First-principles data

| formula | symmetry | system | lab value | theory | remark | result |
|---|---|---|---|---|---|---|
| Mo2 Se4 Te2 W1 | - | Se-site Bi (site 2 of 4) in a sheet, site fraction 1/12 | - | PBEsol | doubtful | ionization potential 5.19 eV |
| Al2 Ga1 Ni1 Rh2 Ti3 | Amm2, #38 | neutral Ti vacancy (site 2 of 2), 27 atoms per supercell | - | PBEsol | - | density of states within about 0.4 eV of the Fermi level 0.676 states/eV per atom |
| Zr4Sb2AsP | P-3m1 | (11-20) surface, 9.6 Å film | - | HSEsol | - | density of states within about 0.2 eV of the Fermi level 0.345 states/eV per atom |
| rubidium oxide | - | (10-10) film, t ≈ 14 Å, outermost Rb atoms replaced with K | - | PBEsol | - | electron affinity 1.56 eV |
| scheelite-type lanthanum arsenate | - | As-site Sb, site fraction 1/10 | - | PBEsol | doubtful: two programs disagree under PBEsol | substitution energy 0.60 eV |
| inverse Heusler Mn2CoAl | - | - | saturation moment per atom = 0.515 μB (polycrystal, 5 K, SQUID VSM magnetisation) | HSE06 | doubtful | net magnetic moment 0.49 μB per atom |
| ordered Cd0.4Zn0.6S0.4Se0.6 | Imm2, #44 | neutral S-on-Se antisite (next to 4 Zn), 30-atom cell, chemical potentials of the pure elements | - | SevenNet-0 (machine-learned potential) | - | formation energy -0.11 eV |
| D019 WIr3 | P6_3/mmc, #194 | W-site Pt, site fraction 1/6 | - | PBEsol | - | lattice constant a 5.496 Å; lattice constant c 4.389 Å; mean distance from the doped site to its 12 nearest neighbours 2.753 Å; change in volume per atom 0.133 % |
| Mn6N (manganese nitride) | C2/m, #12 | neutral interstitial C atom, 28 atoms per supercell | - | r2SCAN | - | largest shift of a host atom 0.138 Å |
| Hf4AlP (hafnium aluminum phosphide) | I422, #97 | (100) facet, film 9.8 angstroms in thickness | - | LDA | - | work function 3.00 eV |
| Pt6PdAl intermetallic | P4/mmm, #123 | Pd-site Ni, site fraction 1/4 | - | SG4 | - | density of states within about 0.4 eV of the Fermi level 0.984 states/eV per atom |
| Ba3 Po1 Se2 | P-3m1, #164 | - | - | HSE06 | - | calculated band gap 2.11 eV |
| Ca3Pt2Rh2Ge4 (calcium platinum rhodium germanide) | C2/m, #12 | Ge-site Si (3-fold site), site fraction 1/12 | - | r2SCAN+SOC | doubtful: it includes the strain energy of another functional's geometry | substitution energy -0.19 eV |
| SrMg2Zn2 intermetallic | I4/mmm, #139 | (100) facet, film 8.8 angstroms in thickness | - | HSE06 | doubtful: it includes the strain energy of another functional's geometry | surface energy 0.75 J/m² |
| Ti2NbZn | P4/mmm | neutral Nb vacancy, 32-atom cell, from the pure elements | - | r2SCAN | - | formation energy 2.04 eV |
| CaRu6P4 | P-6m2 | neutral Ru vacancy (11-fold site), 33-atom cell, from the pure elements | - | HSE06 | doubtful: it includes the strain energy of another functional's geometry | formation energy 2.24 eV |
| Y3ZnGa3Ge2 | P-62m | (10-10) surface, 18.3 Å film | - | r2SCAN | - | surface energy 1.02 J/m² |
| Co6PtNi2Al3 | C2/m | neutral Ni vacancy, 24-atom cell, from the pure elements | - | HSE06 | doubtful: it includes the strain energy of another functional's geometry | formation energy -0.04 eV |
| MgPt2Zn2Ga2 | R-3m | - | - | SevenNet-0 (machine-learned potential) | - | bulk modulus 88 GPa |
| Ge1 La2 Mg1 O6 | R-3, #148 | - | - | AM05 | - | calculated widest gap near the Fermi level 4.315 eV; calculated gap between filled and empty levels 4.315 eV |
| Al1 B2 N3 | Pm, #6 | neutral B vacancy (site 1 of 4), 48 atoms per supercell | - | r2SCAN | - | calculated widest gap near the Fermi level 2.222 eV; calculated gap between filled and empty levels 1.027 eV |
| ordered Sc4CNSe1.5S0.5 | C2/m, #12 | - | - | PET-OMAD-S (machine-learned potential) | - | shear modulus (Hill average) 92.87 GPa; Young's modulus (Hill average) 223.9 GPa; highest zone-centre vibration of the computed cell 516.1 cm⁻¹; energy of mixing from Sc4CNSe2 and Sc4CNS2 in the P2/m structure 6.927 meV/atom; Poisson's ratio (Hill average) 0.205; longitudinal speed of sound in a polycrystal 7.320 km/s |
| Mg2Ni3B | R-3m | Pt substituting for Ni, 1 in 12 | - | r2SCAN | - | substitution energy -0.94 eV |
| Ta2NbW9 intermetallic | Immm, #71 | - | - | PET-MAD-S 1.6 (machine-learned potential) | - | volume 16.4 Å³ per atom |